IrGe (Pnma) by optB88-vdW => mean atomic volume 16.3 A^3/atom [expt.: volume 15.37 Å³/atom (diffraction)]
GeSiN₂O (Cc), +1% (100) biaxial strain by DFT (PBE) => mean atomic volume 13.4 A^3/atom
Ni2NCl (P-4m2) by DFT (PBEsol) => mean atomic volume 12.4 A^3/atom
WAl3N2 (Imm2) by DFT (r2SCAN) => mean atomic volume 11.3 A^3/atom
Pb₂ZrNbO₆ (Pmm2) by DFT (r2SCAN) => mean atomic volume 14.1 A^3/atom
Ba₂ZrTiO₆ (Fm-3m), uniaxial strain ∥ [110]: -1.5% by AM05 => mean atomic volume 13.5 A^3/atom
LaNi₂ZnSi (I4mm) by PET-OMat-S (machine-learned potential) => mean atomic volume 17.0 A^3/atom
VSnO₄ (Pnc2) by rSCAN => mean atomic volume 10.8 A^3/atom
ordered HgSe₀.₇₅Te₀.₂₅ (Pmm2) by DFT (r2SCAN) => mean atomic volume 31.1 A^3/atom
Mn₂As (P4/nmm), antiferromagnetic order between adjacent (110) planes by DFT (PBEsol) => mean atomic volume 13.1 A^3/atom [expt.: Mn2As (P4/nmm): volume 14.86 Å³/atom (diffraction)]
TiSiO₄ (Cmmm), -1% (001) biaxial strain by DFT (PBE) => mean atomic volume 9.2 A^3/atom
ZrV₄C₃ (P6₃/mmc), P = 5 GPa by DFT (LDA) => mean atomic volume 10.6 A^3/atom
rock-salt PbSe by revTPSS => mean atomic volume 29.0 A^3/atom [expt.: volume 28.67 Å³/atom (298 K, diffraction)]
CoAgCu (P3m1) by DFT (PBEsol) (remark: not the ground state) => mean atomic volume 13.0 A^3/atom
TiNiSi₄ (R-3m), uniaxial strain ∥ [11-20]: +0.5% by DFT (PBEsol) => mean atomic volume 14.5 A^3/atom
Sn₇Ge₃Si₂ (P3m1) by DFT (PBE) => mean atomic volume 30.4 A^3/atom
Hf₂ZrTiO₈ (P2) by DFT (PBE) => mean atomic volume 13.6 A^3/atom
SbTaN₂O (Fmmm) by MACE-MPA-0 (machine-learned potential) => mean atomic volume 13.2 A^3/atom
Cs₃FeO₃ (P2₁/c) by PBE+U => mean atomic volume 25.1 A^3/atom
SiGe (P-6m2) by optB88-vdW => mean atomic volume 22.1 A^3/atom
WRu₂Al (Fm-3m) by DFT (PBE) => mean atomic volume 14.4 A^3/atom
ThFe₂ (Fd-3m), P = 12 GPa by MACE-MPA-0 (machine-learned potential) => mean atomic volume 15.5 A^3/atom [expt.: ThFe2 (I4/mmm) at ambient pressure: volume 26.69 Å³/atom (diffraction)]
Ni₂InSb (Immm) by MACE-MPA-0 (machine-learned potential) => mean atomic volume 16.5 A^3/atom
C16 Zr2Ni (I4/mcm), -4.5% uniaxial strain along [100] by DFT (r2SCAN) => mean atomic volume 18.2 A^3/atom [expt.: unstrained Zr2Ni (I4/mcm): volume 18.47 Å³/atom (diffraction)]
ordered Ta₀.₂₅Nb₀.₇₅P (Pmm2) by MACE-MPA-0 (machine-learned potential) => mean atomic volume 15.5 A^3/atom
Li₃AgAuBr₅ (Imm2) by vdW-DF2 => mean atomic volume 25.1 A^3/atom
BaPbSn2O6 (Amm2), -4.5% biaxial strain in the (100) plane by DFT (r2SCAN) => mean atomic volume 13.1 A^3/atom
Cs₂PbCdBr₆ (Pmm2) by DFT (LDA) => mean atomic volume 34.9 A^3/atom
ordered Sn₀.₂₅Si₀.₇₅O₂ (C2) by SevenNet-l3i5 (machine-learned potential) => mean atomic volume 16.5 A^3/atom
CdGeSb2Te5 (P3m1), -1% biaxial strain in the (0001) plane by rev-vdW-DF2 => mean atomic volume 30.0 A^3/atom
Ca₃Hg₂ (P4/mbm), -0.75% (110) biaxial strain by CHGNet 0.3.0 (machine-learned potential) => mean atomic volume 30.7 A^3/atom
KLiBi₂O₆ (R32), P = 12 GPa by DFT (PBEsol) => mean atomic volume 12.3 A^3/atom